Computed values

Crystal & Space group & System & measured & Theory & Remark & Result \\
\hline
NaLaS2 & Fd-3m & - & - & r2SCAN, Reuss's bound at 300 K & - & r2SCAN Reuss-averaged bulk modulus at 300 K 39 GPa \\
MgBeW2N4 & R3m & - & - & B3LYP & - & ΔEf -0.85 eV atom⁻¹ \\
CuHg2 & P4/mmm & - & - & r2SCAN+rVV10 & - & net magnetization 0.00 μB/atom \\
V2O5 & P4/n & - & V2O5 (orthorhombic alpha-V2O5, Pmmn): optical gap = 2.47 eV (powder, UV-Vis absorption) & hybrid DFT (HSE06) & - & theoretical electronic band gap 2.70 eV \\
AlOI & Pmmn & - & - & hybrid DFT (HSE06) & - & theoretical electronic band gap 3.09 eV \\
perovskite MgNi3C & - & - & - & DFT (PBEsol) & - & average volume per atom 10.7 Å³ per atom \\
ZrCl4 & Imma & - & - & DFT (r2SCAN) & - & electronic part of the relative permittivity (εel) 3.31 \\
Ba2OsH6 & Fm-3m & - & - & DFT (r2SCAN) & - & theoretical electronic band gap 2.25 eV \\
Na2PdP2S6 & C2/m & - & - & G₀W₀@r2SCAN, before the exciton & - & theoretical QP gap Eg (G₀W₀, no e–h interaction) 2.27 eV \\
Na3AsS3 & R3c & - & - & DFT (r2SCAN) & - & electronic part of the relative permittivity (εel) 4.22; minimum optical phonon frequency at q = 0 74 cm^-1; wavenumber of the highest vibrational mode at the Brillouin zone center with TO–LO splitting 370 cm^-1; mean polar phonon frequency 107 cm^-1 \\
SrMg4Ge & Cmcm & - & - & DFT (r2SCAN) & - & net magnetization 0.00 μB/atom \\
CaMgCd & Amm2 & - & - & DFT (r2SCAN) & - & solar-weighted absorptance of a planar surface 26 %; plasmonic figure of merit −ε′/ε″ at 633 nm 1.41; reflectance at 633 nm 77 %; visible light transmittance of a film 10 nm thick 37 %; ΔR between polarizations at 633 nm 4 points; second-highest principal plasma energy divided by the highest 0.97 \\
LaAgBi2 & P4/nmm & wavelength: 633, thickness: 10 & - & r2SCAN, for the best-conducting or the mean polarisation & - & lowest plasmon energy for the most conductive or the average polarisation 12.07 eV \\
KZn2ReN4 & P3 & - & - & hybrid DFT (HSE06) & - & theoretical Eg (direct) 2.76 eV \\
RbAlS2 & I4/mcm & - & - & r2SCAN+rVV10 & - & net magnetization 0.00 μB/atom \\
BiPaO4 & I41/amd & - & - & DFT (r2SCAN) & - & net magnetization 0.00 μB/atom \\
PbMoO4 & Cmcm & - & - & DFT (r2SCAN) & - & largest principal effective mass of holes 8.37 m_e; energy separation between the highest and second-highest valence bands at the VBM k-point 0.70 eV; smallest vertical gap to the next band up among states near the conduction band edge 0.08 eV; closest approach in energy of the top valence band to the next lower band around the VBM 0.46 eV \\
CaNb2O6 & P-3 & - & - & the Bethe-Salpeter equation (on r2SCAN's bands) & - & lowest singlet exciton binding energy from the Bethe–Salpeter equation 1.070 eV; splitting between the lowest singlet and the lowest bright exciton 55 meV; energy difference ΔE between the first non-dark singlet state and the lowest singlet state 55 meV; total oscillator strength of the first bright excitonic transition 2.71 per nm³; oscillator strength f of the lowest-energy bright exciton, maximized over light polarization 4.1 per nm³; exciton singlet–triplet splitting 340.6 meV \\
Rb6K2O & I4/mmm & - & - & r2SCAN+rVV10 & - & ΔEf -0.37 eV atom⁻¹ \\
BNTe & P321 & - & - & DFT (r2SCAN) & - & density ρ 4.25 g/cm^3; energy above the convex hull of competing phases 44 meV per atom; cohesive energy Ec 5.29 eV atom⁻¹ \\
Fe2Se3 & Imm2 & - & - & DFT (r2SCAN) & - & m*_DOS,e 7.996 m_e; smallest principal value of the conduction-band effective mass tensor 0.996 m_e; effective electron mass mn* in the direction of largest mass 7.262 m_e; interband spacing to the next-higher band at the electron band edge 0.40 eV; hole DOS mass 3.353 m_e; hole effective mass in the lightest direction 0.809 m_e \\
SbAsTe3 & P-3m1 & - & - & DFT (r2SCAN) & - & largest principal effective mass of holes 0.44 m_e; energy separation between the highest and second-highest valence bands at the VBM k-point 0.68 eV; smallest vertical gap to the next band up among states near the conduction band edge 0.17 eV; closest approach in energy of the top valence band to the next lower band around the VBM 0.28 eV; complexity factor for electrons calculated with the r²SCAN functional 12.1 \\
K2LiYF6 & Fm-3m & - & - & hybrid DFT (HSE06) & without LO-TO splitting & ω_max(Γ) 505 cm^-1 \\
CdSb2O6 & P-31m & temperature: 300, carriers: electrons, doping: 19 & - & DFT (r2SCAN) & - & deformation potential constant E1 for electrons 7.0 eV; electronic contribution to the dielectric constant as entered in AMSET 3.8; static relative permittivity supplied to AMSET 10.1; effective polar optical phonon energy ħω_po 47 meV; longitudinal elastic modulus (AMSET input) 201 GPa \\